DFT results

Calculations on In2ZrF6 [C2/c] with PBE yield a volume of 23.7 Å³/atom. With r2SCAN, we obtain for thallium(III) oxyfluoride [C2/c, monoclinic] a volume of 14.2 Å³/atom. With r2SCAN, we obtain for NaMoF4 [P21/c] a volume of 13.9 Å³/atom. With r2SCAN, we obtain for Heusler Au2HfIn a volume of 19.1 Å³/atom. Experiment gives it a volume of 17.28 Å³/atom (diffraction).